Q: What does PBEsol give for a neutral vacancy on the Sc sublattice in orthorhombic perovskite ScLaO3 (40-atom supercell, referenced to the pure elements)?
A: The E_form is 13.7 eV.

Task: estimate the PBE+D3(BJ) result for Bi replacing Te (site 3 of 3) in trigonal Ga4Te3Se (space group P-3m1) (1 out of 18).
Answer: substitution energy 1.2 eV

Task: estimate the r2SCAN result for monoclinic ZrHfSiGeO8 (space group P2).
Answer: volume per atom 12 A^3/atom

Task: estimate the MACE-MPA-0 (machine-learned potential) result for trigonal Hg3MgS2O2 (space group P3m1).
Answer: C44 10.04 GPa, maximum phonon frequency at Γ (simulation cell) 426.2 cm-1, ν (Hill average) 0.387, polycrystalline P-wave velocity 3.224 km s⁻¹, speed of sound (shear waves, polycrystal) 1.382 km s⁻¹ and ΘD (elastic) 169.1 K

Q: What does LDA give for a freestanding sheet of hexagonal GaTe (4L)?
A: The CBM depth below vacuum is 4.4 eV.

Task: estimate the MACE-MPA-0 (machine-learned potential) result for orthorhombic AlGaInAs3 (space group Imm2).
Answer: bulk elastic modulus 62 GPa

Task: estimate the revPBE result for a freestanding sheet of WMo3Te8.
Answer: theoretical band gap 0.0 eV

Q: What does r2SCAN give for the (11-20) facet of rhombohedral NbZrC2 (space group R-3m) (thickness t = 8.0 Å)?
A: The WF is 3.4 eV.

Task: estimate the PBE result for orthorhombic Li2K4AsP (space group Amm2).
Answer: mass density 1.923 g/cm^3, mean nearest-neighbor separation 2.898 Å, lattice parameter a 5.935 Å, lattice parameter b 10.03 Å, unit-cell parameter c 8.014 Å and mean As–neighbor distance (2 nearest neighbors) 2.490 Å

Task: estimate the GLLB-SC result for a sheet of PbSe (space group Cmcm) (4 layers) (remark: doubtful).
Answer: average electron effective mass 0.16 m₀

Q: What does PBE give for a thin (001)-oriented layer of MnMgGe (≈13 Å thick, Mg → Al substitution at the outermost Mg sites) (remark: doubtful)?
A: The DOS near EF (about ±0.2 eV) is 0.573 states/eV per atom and the spin polarization around the Fermi energy is -13.85 %.

Task: estimate the LDA result for a freestanding sheet of W2Te3S (remark: doubtful: it includes the strain energy of another functional's geometry).
Answer: formation energy from the elements -0.2 eV/atom

Task: estimate the PBE+D3(BJ) result for a freestanding sheet of monoclinic SnTaZrS6 (space group Cm) (1L).
Answer: mean nearest-neighbor separation 2.504 Å, height difference Δz between the highest and lowest atoms 3.022 Å, lattice parameter a 3.545 Å and lattice parameter b 18.95 Å

Q: What does PBE give for monoclinic Sn3GeSi2N8 (space group Pm)?
A: The lattice parameter a is 8.124 Å, the lattice parameter b is 3.198 Å, the unit-cell parameter c is 8.365 Å, the mass density is 5.162 g/cm^3, the mean nearest-neighbor separation is 1.855 Å and the conventional unit cell angle β is 117.9 deg.

Task: estimate the PBE+D3(BJ) result for the (0001) facet of ilmenite-type SnZnO3 (thickness t = 9.5 Å).
Answer: ionisation energy 6.9 eV

Q: What does LDA give for the (10-10) surface of Ti2NbAl3 (space group P-3m1) (15.6 Å film) (remark: doubtful: it includes the strain energy of another functional's geometry)?
A: The surface energy σ is 2.2 J/m2.

In the lab, Ge2SSe (alloy, Pnma) shows a smallest direct gap of 1.38 eV (polarised absorption and photoreflectance).
Task: estimate the LAK result for Ge2SSe (space group P21/m).
Answer: theoretical lowest direct bandgap 1.437 eV

Task: estimate the PBEsol result for the (11-20) facet of trigonal HgCd2SeTe2 (space group P3m1) (thickness t = 4.5 Å).
Answer: theoretical band gap 1.7 eV

Q: What does r2SCAN give for B replacing C in tetragonal LaC2 (1 out of 16)?
A: The lattice parameter a is 3.962 Å, the unit-cell parameter c is 6.617 Å, the average distance from the impurity site to its closest neighbour is 1.400 Å and the relative variation of the volume per atom is 1.289 %.

Task: estimate the PBE result for S replacing N (site 1 of 3) in monoclinic Hf3CN2 (space group P2/m) (1 out of 8) (remark: doubtful: it includes the strain energy of another functional's geometry).
Answer: substitution energy 2.6 eV

Task: estimate the PBEsol result for the (1 0 1) facet of tetragonal Ni2SrGe2 (space group I4/mmm) (thickness t = 7.7 Å).
Answer: mean nearest-neighbor separation 2.420 Å, z_max − z_min of the slab's atomic positions 6.550 Å and shortest interatomic distance 2.259 Å

Task: estimate the PBE result for the (0 1 0) facet of orthorhombic SnGeSi4 (space group Imm2) (6.1-Å-thick slab passivated with hydrogen).
Answer: centre-to-centre vertical distance between the film's highest and lowest atoms other than hydrogen 4.115 Å and smallest separation between two non-hydrogen atoms 2.355 Å

Q: What does HSE06+D3(BJ) give for the (11-20) facet of trigonal Cd2HgS2Se (space group P3m1) (thickness t = 6.3 Å)?
A: The ionisation energy is 6.2 eV.

Q: What does PBE give for a neutral vacancy on the Sc sublattice in orthorhombic InScYN3 (space group Cmmm) (24 atoms per supercell) (remark: doubtful: the moment doesn't fit the electron count, so bands are partly filled on this k-mesh)?
A: The theoretical largest spacing between adjacent energy levels near the Fermi level is 0.542 eV and the theoretical electronic gap between occupied and empty levels is 0.000 eV.